ScNbC2 [P4/mmm] by r²SCAN => crystallographic density Dx 5.753 g/cc, mean NN distance 2.251 Å, cell parameter a 3.222 Å, cell parameter along the c axis 4.501 Å, mean bond length between the C site and its 2 nearest neighbours 2.251 Å
Ga2AlP3 [Cm] by GGA-PBE => enthalpy of formation -0.48 eV/atom
TaZrTi2Si4 [Pm] by MACE-MPA-0 (machine-learned potential) => enthalpy of formation -0.72 eV/atom
HgZnSe2 [P3m1] by GGA-PBE => enthalpy of formation -0.44 eV/atom
SnSiO4 [P-3m1] by GGA-PBEsol => volume 22.6 Å³ per atom
zinc-blende boron monophosphide [F-43m] by HSE => calculated minimum direct band gap 4.330 eV [measured: BP (F-43m): smallest direct gap 4.25 eV (film, photo- and electroreflectance)]
Fe3Ni3Si2 [Pmmm] by GGA-PBE => longest Fe–X distance (X = first-shell neighbor) 2.563 Å
Fe3Al [Fm-3m] by GGA-PBEsol => average band velocity magnitude at EF 2.404 10⁵ m/s, highest spin magnetic moment among all atomic sites 2.307 Bohr magnetons [measured: ordered moment 2.14 μB (for Fe, Fe I site)]
bismuth trioxide (Bi2O3) [P-3m1], at 4.5 GPa by GGA-PBE => minimum optical phonon frequency ω_min at the Γ point (imaginary modes negative) 66.32 cm-1
Ta8CN7 [Pm], -1.5% uniaxial strain along [100] by GGA-PBEsol => average DOS within approximately ±0.4 eV of the Fermi level 0.289 states/eV per atom, E_strain 2.290 meV atom⁻¹, longitudinal stress in uniaxial tension (+) or compression (−) -3.723 GPa
Zn7S5Se2 [I-4m2], +2.25% shear strain between [001] and [100] by GGA-PBEsol => electron effective mass m* 0.14 m0
GaAlO3 [R-3], -1% uniaxial strain along [11-20] by MACE-MPA-0 (machine-learned potential) => E_strain 0.927 meV atom⁻¹, longitudinal stress in uniaxial tension (+) or compression (−) -3.174 GPa
Pb2CaCl6 [I4/mmm] by GGA-PBE => enthalpy of formation -1.46 eV/atom
SnC [R3m], -0.75% biaxial strain in the (0001) plane by r²SCAN => electron effective mass m* 0.09 m0
ZrNbF6 [Fm-3m], -1.5% biaxial strain in the (001) plane by GGA-PBE => average DOS within approximately ±0.2 eV of the Fermi level 1.006 states/eV per atom, E_strain 6.912 meV atom⁻¹, mean in-plane stress σ∥ (positive = tensile) -4.400 GPa
WMoO6 [Pmm2], -0.75% uniaxial strain along [001] by GGA-PBEsol => cell parameter a 3.769 Å, unit-cell edge length b 7.500 Å, cell parameter along the c axis 3.923 Å, crystallographic density Dx 5.627 g/cc, mean NN distance 1.819 Å, shortest W nearest-neighbour distance 1.770 Å